Calculated properties

When gaseous AlI2⁺ (singlet, cation of: aluminium diiodide) is calculated with ωB97X-D3(BJ), the Hirshfeld atomic charge of Al is 0.67 e and the Hirshfeld charge per I atom is 0.17 e. When the jump of one host Al atom into a neighboring Al vacancy in PdAl (P213) (3.01 Å jump with fractional vector -0.19, 0.31, 0.5) is calculated with RPBE (remark: not checked against measurements), the activation barrier for the jump is 0.91 eV. When a substitutional C atom in the top layer of Ti(0001) (structural relaxation displaces carbon from the site) is calculated with rev-vdW-DF2 (remark: magnetic, but relaxed without spin; a whole plane shifted sideways, so it may depend on the slab's size), the z(C) − z(top atoms of clean surface) is -0.94 angstrom, the C displacement from the ideal lattice site is 1.40 angstrom, the r(C–nearest Ti) is 2.09 angstrom, the partial charge on C from Bader analysis is -1.89 e and the largest atomic displacement in the host lattice is 0.74 angstrom. We ran r²SCAN+rVV10//rev-vdW-DF2 on SiCl adlayer on the Mo(110) surface (1.12 nm² of surface per periodic cell) (remark: at best metastable in rev-vdW-DF2) and found that its average formation energy per adsorbate at a coverage of 0.9 nm⁻², relative to gas-phase SiH4, HCl and H2 is -2.59 eV and its average formation energy per adsorbate at a coverage of 12.5 nm⁻², relative to gas-phase SiH4, HCl and H2 is -1.61 eV. We ran transition-state theory on r²SCAN+rVV10 on the reaction Mo(NMe2)4 → C8H23MoN4* + H* (by C-H scission, on the surface's metal atoms; Mo(NMe2)4 = tetrakis(dimethylamido)molybdenum) at a full inhibitor layer of butanethiol (bound by BuSH → C4H9S* + ½ H2; 5.6 per nm²) on bare TiN(100) (1.78 nm² cell, gas at 10 Pa) (remark: not checked against measurements; from a constrained structure, not a true saddle; its electronic state is in doubt; the reference layer relaxed to a lower form; with estimated vibrations) and found that its Arrhenius activation energy of the reaction from the adsorbed state at 250 °C is 6.12 eV, its log10 A (s⁻¹), reaction from the adsorbed state, 250 °C is 8.0, its log10(k/s⁻¹) from the adsorbed state at 250 °C is -50.9 and its log10 of the probability of reaction per gas-surface collision at 250 °C is -65.0. When the Co_Hf defect in baddeleyite-type HfO2 (M_tot = 2 μ_B at q = +1, M_tot = 3 μ_B at q = 0, metastable state at q = 0) is calculated with HISS (remark: the same atoms are lower as another defect; the spin is unsure; a lower electronic state was found; this method missed its lab check), the (+/0) defect level above the top of the valence band is 0.92 eV and the (+/0) defect level below the bottom of the conduction band is 5.66 eV. When the Ni_Ga defect in monoclinic Ga2O3 (charge 0, spin 1/2, on the Ga site with 6 O at a mean 2.00 Å, about C1 symmetry, nucleus: Ga with 6 O at 1.90 to 2.12 Å, 3.04 Å from the atom with the most spin) is calculated with HSE06 (remark: the isotropic part lacks core polarization), the ⁶⁹Ga isotropic hyperfine coupling is -13.0 MHz and the dipolar hyperfine coupling T(⁶⁹Ga) (A∥ = A_iso + 2T) is -0.59 MHz. We ran B2GP-PLYP-D3(BJ)//ωB97X-D3(BJ) on gaseous MoMe(CO) (name: carbonyl(methyl)molybdenum) (remark: not checked against measurements; a ground state's spin is unsure) and found that its adiabatic electron affinity is 0.80 eV and its vertical detachment energy of the anion is 1.09 eV. We ran r²SCAN + Boltzmann transport with a constant mean free path on Zr5Sn4 (P63/mcm) (r2SCAN structure) (remark: this method missed its lab check; the bands' parts of the mean Hall coefficient nearly cancel, so unequal scattering could change even its sign; so anisotropic that a polycrystal's value can lie far from the mean) and found that its ordinary low-field Hall coefficient RH for B ∥ a at 295 K (negative for electrons) is 1.92 ×10⁻¹⁰ m³/C, its initial slope dρ_H/dB of the ordinary Hall resistivity at 295 K for B ∥ c (negative if electron-like) is 6.54 ×10⁻¹⁰ m³/C and its ordinary RH at 295 K (low-field limit, directional average, negative if electron-like) is 3.46 ×10⁻¹⁰ m³/C. We ran r2SCAN on a Ga atom (bonded to 4 O; to 5 O without the defect; 2.10 Å from the defect) at an O vacancy (charge +2; the missing O was bonded to 1 In and 2 Ga; nearest metals Ga at 2.1 Å, In at 2.2 Å, Ga at 2.4 Å, Zn at 3.0 Å and Ga at 3.0 Å) in amorphous InGaZnO4 (cooled at 270 K/ps) (remark: not checked against measurements; a learned potential made the glass; includes a lasting rearrangement of the glass; without the cell's charged background, about 0.2 eV higher per unit of positive charge; with the core hole its sign may differ) and found that its Ga 1s BE shift (initial state only) vs. mean Ga BE of the defect-free film is -0.13 eV and its initial-state ΔBE(Ga 1s) vs. the same atom without the defect is -0.09 eV. When the N–Zr pair (neutral atoms, isolated) (lowest state found, referenced to the free atoms) is calculated with scalar-relativistic MP2 (remark: not checked against measurements), the two-body interaction energy at 0.3 Å separation is 2315.6 eV, the two-body interaction energy at 0.35 Å separation is 1578.1 eV, the two-body interaction energy at 0.4 Å separation is 1109.7 eV, the two-body interaction energy at 0.45 Å separation is 804.0 eV, the two-body interaction energy at 0.5 Å separation is 597.8 eV and the two-body interaction energy at 0.6 Å separation is 345.9 eV. When the Cu–Se pair (neutral atoms, isolated) (pair potential normalized to the Coulomb repulsion of the bare nuclei, lowest electronic state obtained) is calculated with scalar-relativistic r²SCAN (remark: not checked against measurements), the screening function φ(2 Å) is -0.000395. We ran HSE06 on Ga on Si's site next to Sn on Si's site in diamond cubic Si (Fd-3m) (charge 0, spin 1/2, about C3v symmetry, nucleus: Si with 4 Si at 2.35 to 2.36 Å, 3.87 Å from the atom with the most spin, mean of 3 alike) (remark: probably depends on the cell's size) and found that its integrated spin magnetization in the atom's Voronoi volume is 0.028 electrons, its l = 0 projected spin population in the atom's PAW sphere is 0.001 electrons, its PAW-sphere p spin population of the atom is 0.012 electrons and its integrated d spin density inside the atomic PAW sphere is 0.001 electrons. When the gas-phase reaction AlH(CH3)Br → AlHBr + CH3 is calculated with r²SCAN-D4//PBE0-D3(BJ) (remark: not checked against measurements), the ΔrH(298 K) is 317.2 kJ mol⁻¹. When an unsupported 8-cation-layer (110) slab cleaved from ferroelectric o-Hf0.5Zr0.5O2 (Pca21) (polar c axis, layer-by-layer Hf/Zr ordering, 2 adsorbed H2O per face per 37 Å² surface unit cell) is calculated with PBEsol on r²SCAN+rVV10 geometries (remark: not checked against measurements; sensitive to the arrangement of H), the absolute electrostatic potential energy difference between the vacuum regions on either side of the slab is 0.12 eV. We ran B2GP-PLYP-D3(BJ)//ωB97X-D3(BJ) on the gas-phase DEA reaction CoClBr + e⁻ → CoBr⁻ + Cl (remark: not checked against measurements; a ground state's spin is unsure) and found that its 0 K thermochemical threshold energy is 2.83 eV. When GaSb is calculated with HSE06 (partly with r²SCAN force constants) + Boltzmann transport (3- and 4-phonon and isotope scattering) (remark: only informally compared with measurements), the kL (T = 200 K) is 66.5 W/(m K), the kL (T = 300 K) is 40.8 W/(m K), the kL (T = 400 K) is 29.1 W/(m K) and the kL (T = 600 K) is 17.7 W/(m K). In the lab, GaSb (F-43m) shows a thermal conductivity of 40 W/(m K) (300 K). We ran r2SCAN on an isolated 3.07 nm thick (111) slab of cubic CoSi2 (Fm-3m) ([10-1] transport at 300 K, 30 atomic layers, two Si-terminated surfaces with an as-cut outer Si–Co interlayer distance of 0.77 Å) (remark: not checked against measurements) and found that its ballistic Landauer conductance per unit width at μ − EF = -0.2 eV is 31.2 G₀/nm, its ballistic Landauer conductance per unit width at μ − EF = -0.1 eV is 30.4 G₀/nm, its ballistic Landauer conductance per unit width at μ − EF = +0.1 eV is 28.8 G₀/nm and its ballistic Landauer conductance per unit width at μ − EF = +0.2 eV is 26.6 G₀/nm. We ran binary-encounter-Bethe (BEB) theory on Hartree-Fock orbitals with an ωB97M-V threshold on gaseous BH3(NMe3) (name: trihydrido(trimethylamine)boron) (remark: not checked against measurements) and found that its peak electron-impact TICS is 13.5 Å² and its electron energy at which the ionization cross section peaks is 74 eV. We ran r²SCAN+rVV10 on the reaction Si-H + H2S → Si-SH + H2 of one molecule with one Si-H bond in hydrogenated amorphous silicon nitride (SiN:H) with 20% H (modelled as Si44N62H26) (at one 1.48 Å bond picked for a low product, with the attacked Si bonded to 1 H and 3 N, and the leaving H to 1 Si) (remark: not checked against measurements; the glass is a bond-switching model) and found that its insertion energy of the intact molecule from the gas phase to a site beside the bond in the empty glass is -0.69 eV. We ran binary-encounter-Bethe (BEB) theory on Hartree-Fock orbitals with an ωB97M-V threshold on gaseous InMe2Et (name: ethyldimethylindium) (remark: not checked against measurements) and found that its σ_ion (total, electron impact, 10 eV) is 0.295 Å², its σ_ion (total, electron impact, 12 eV) is 0.960 Å², its σ_ion (total, electron impact, 15 eV) is 2.37 Å², its σ_ion (total, electron impact, 20 eV) is 6.02 Å², its σ_ion (total, electron impact, 30 eV) is 11.0 Å² and its σ_ion (total, electron impact, 50 eV) is 15.2 Å². We ran r²SCAN on HSE06 geometries on the As_Al defect in sapphire (Al2O3) (charge +1, spin 1/2, about C3 symmetry, nucleus: Al with 6 O at 1.82 to 1.99 Å, 2.86 Å from the atom with the most spin, mean of 3 alike) (remark: this charge is never the stable one) and found that its ²⁷Al quadrupolar coupling constant is -2.42 MHz and its integrated spin magnetization in the atom's Voronoi volume is -0.001 electrons. We ran CCSD(T)//PBE0-D3(BJ) on the gas-phase reaction CH3CH(CH3)NCHCHO → CH3CHNCHCHO + CH3 and found that its ΔrH(298 K) is 297.7 kJ mol⁻¹. When an O atom (bonded to 2 In and 1 Ga; 3.84 Å from the defect) at an O vacancy holding one H (charge -1; as H on metal; the missing O was bonded to 2 In, 1 Ga and 1 Zn; nearest metals Zn at 1.8 Å, In at 1.8 Å, Zn at 2.5 Å, In at 2.7 Å and In at 3.5 Å) in amorphous In-Ga-Zn oxide (In:Ga:Zn = 4:1:1) is calculated with r2SCAN (remark: such values missed their lab check; a learned potential made the glass; it may ionize in a larger cell; metals trap two of the electrons, and in HSE06 such forms are almost never as stable as charge +1), the C_Q(¹⁷O) is 4.94 MHz and the η (EFG) is 0.41.